Within r2SCAN+rVV10, Mo5Sb4 in I4/m is found to have a formation energy from the elements of 0.0 eV/atom. CsHf2Cl9 in #13 was studied in r2SCAN+rVV10, where its formation energy from the elements equals -2.3 eV/atom. GaAsSe3 in Cmc21 was studied in rev-vdW-DF2, where its formation energy from the elements equals -0.3 eV/atom. Within r2SCAN+rVV10, GaSbSe3 in #36 is found to have a formation energy from the elements of -0.5 eV/atom. Ac5Rh2O12 in #12 was studied in r2SCAN, where its formation energy from the elements equals -2.8 eV/atom. Within r2SCAN, CaYAlO4 in #160 is found to have a formation energy from the elements of -3.4 eV/atom. Within r2SCAN, Cr7ReN16 in #187 is found to have a formation energy from the elements of -0.3 eV/atom. Ta5Mo2 in #139 was studied in r2SCAN, where its formation energy from the elements equals -0.1 eV/atom. Within r2SCAN+U, Cs3PbCu4(SO4)8 in #1 is found to have a formation energy from the elements of -1.5 eV/atom. Within r2SCAN, Mn5Ge in #164 is found to have a formation energy from the elements of 0.0 eV/atom. Within r2SCAN+rVV10, Pb31OsSe32 in #42 is found to have a formation energy from the elements of -0.6 eV/atom. PrPt2 in #227 was studied in r2SCAN, where its formation energy from the elements equals -1.1 eV/atom. Within r2SCAN+U, NiZrO3 in #148 is found to have a formation energy from the elements of -2.7 eV/atom. Within r2SCAN, DyMnO3 in P63cm is found to have a formation energy from the elements of -3.1 eV/atom. Within r2SCAN, Sc3Bi2Te in #194 is found to have a formation energy from the elements of -1.0 eV/atom. AcNi2 in #191 was studied in r2SCAN, where its formation energy from the elements equals -0.2 eV/atom. delafossite CuFeO2 in R-3m was studied in r2SCAN+U+rVV10, where its formation energy from the elements equals -1.3 eV/atom. Experimentally, it has a formation enthalpy of -127.3 kcal/mol (single crystal, 298 K). Within r2SCAN+rVV10, Y2Ni2In in Cmmm is found to have a formation energy from the elements of -0.5 eV/atom. Gd11InAl20O48 in F222 was studied in r2SCAN, where its formation energy from the elements equals -3.5 eV/atom. Within r2SCAN+D4, Td-TaIrTe4 is found to have a formation energy from the elements of -0.4 eV/atom. Within r2SCAN+rVV10, Sr2Hf3O8 in #12 is found to have a formation energy from the elements of -3.7 eV/atom. NaSrBO3 in #14 was studied in r2SCAN, where its formation energy from the elements equals -2.8 eV/atom. Within LDA, kotulskite (PdTe) in #194 is found to have a formation energy from the elements of -0.4 eV/atom. In experiments on it, the formation enthalpy is -9 kcal/mol (298 K). Ca4Ag3In in #25 was studied in r2SCAN, where its formation energy from the elements equals -0.3 eV/atom. Ag16Cd7VSi8O32 in #1 was studied in r2SCAN, where its formation energy from the elements equals -1.5 eV/atom. Within r2SCAN, FePd3 in #139 is found to have a formation energy from the elements of -0.2 eV/atom. When FePd3 (Pm-3m) is measured, the formation enthalpy is -63.99 kJ/mol (high-temperature direct synthesis calorimetry). TaFe2B2 in #65 was studied in r2SCAN+rVV10, where its formation energy from the elements equals -0.4 eV/atom. Within r2SCAN, W3B2 in Fddd is found to have a formation energy from the elements of -0.3 eV/atom. Within HSE06, Ag2CuAsS4 in #121 is found to have a formation energy from the elements of -0.2 eV/atom. Within revTPSS, Sc5TiN6 in C2/m is found to have a formation energy from the elements of -2.0 eV/atom. Within r2SCAN, Ag2Au2Zn in #12 is found to have a formation energy from the elements of -0.1 eV/atom. Cu8Ga7WO16 in P1 was studied in r2SCAN, where its formation energy from the elements equals -1.3 eV/atom.